Computed values

We ran HSE06 hybrid DFT on a neutral gold antisite on the silver site in monoclinic Au2AgCsSe2 (C2/m, monoclinic) (simulation box of 36 atoms) and found that its calculated maximum bandgap in the neighbourhood of the Fermi energy is 2.341 eV and its calculated occupied-unoccupied gap is 2.341 eV.

We ran mBJ on chalcopyrite SnZnP2 (I-42d, tetragonal) and found that its calculated maximum bandgap in the neighbourhood of the Fermi energy is 1.674 eV and its calculated occupied-unoccupied gap is 1.674 eV. Experimentally, it has a band gap of 1.66 eV.

We ran HSE06 hybrid DFT on copper-site palladium in monoclinic CdCu2GeS3Te (Cm, monoclinic) (1-in-8 replacement) and found that its calculated maximum bandgap in the neighbourhood of the Fermi energy is 0.647 eV and its calculated occupied-unoccupied gap is 0.000 eV.

We ran HSE06 hybrid DFT on barium-site cesium in tetragonal WBaO4 (1-in-4 replacement) and found that its calculated maximum bandgap in the neighbourhood of the Fermi energy is 5.396 eV, its calculated occupied-unoccupied gap is 0.476 eV, its total spin moment per cell is 1 Bohr magnetons and its largest local spin magnetic moment μ_spin is 0.253 Bohr magnetons.

We ran HSE06 hybrid DFT on a neutral selenium antisite on the silver site in orthorhombic SnAg2RaSe4 (I222, orthorhombic) (simulation box of 32 atoms) and found that its calculated maximum bandgap in the neighbourhood of the Fermi energy is 1.139 eV and its calculated occupied-unoccupied gap is 0.000 eV.

When B substituting for Al in Sc2GaAlN4 (Cm) (1 in 4) is calculated with HSE06 hybrid DFT, the calculated maximum bandgap in the neighbourhood of the Fermi energy is 3.272 eV and the calculated occupied-unoccupied gap is 3.272 eV.

We ran HSE06 hybrid DFT on the neutral selenium self-interstitial in tetragonal ordered Cd0.125Hg0.125Zn0.75Se (P-42m, tetragonal) (simulation box of 32 atoms) and found that its calculated maximum bandgap in the neighbourhood of the Fermi energy is 1.397 eV and its calculated occupied-unoccupied gap is 1.397 eV.

We ran r2SCAN meta-GGA on InGa3N4 (R3m) and found that its calculated maximum bandgap in the neighbourhood of the Fermi energy is 0.908 eV and its calculated occupied-unoccupied gap is 0.908 eV. Measurements on InGa3N4 (alloy, P63mc) find a band gap of 2.55 eV (film, 105 nm, 295 K, optical transmission).